First-principles data

formula  symmetry  case  method  result  observed
rhombohedral FeMn2Te3  R32  biaxially strained by -0.75% in the (0001) plane  GGA-PBEsol  net magnetic moment 1.62 μB/atom  -
monoclinic Co3Li4OF8  Cm  +2% biaxial strain in (100), no Poisson relaxation  SevenNet-0 (machine-learned potential)  energy relative to the unstrained cell 3.512 meV/atom; mean in-plane stress, positive in tension 2.714 GPa  -
rhombohedral scandium orthoaluminate  R3c  -  HSE  calculated band gap 6.81 eV  -
alpha-sodium aluminum dioxide  R-3m  biaxially strained by -1.2% in the (0001) plane  GGA-PBE  strain normal to the (0001) plane 0.364 %  -
gallium monotelluride  -  two-dimensional crystal  HSE06@PBE  electron affinity 3.64 eV  -
hexagonal tungsten dinitride  P-6m2  ε_[1-100] = +1%, uniaxial  GGA-PBE  calculated band gap 1.09 eV  -
trigonal PtK2C2  P-3m1  -  GGA-PBE  lattice constant a 5.188 Å; lattice constant c 5.224 Å; density 4.055 g/cm³; mean distance to the nearest neighbour 2.122 Å; shortest distance from Pt to its first shell of neighbours 1.974 Å; longest distance from Pt to its first shell of neighbours 1.974 Å  a = 5.123 Å (298 K, neutron powder diffraction)
trigonal Eu3Sr2Ge10  P-3m1  -  PBE+U  formation energy -0.51 eV/atom  -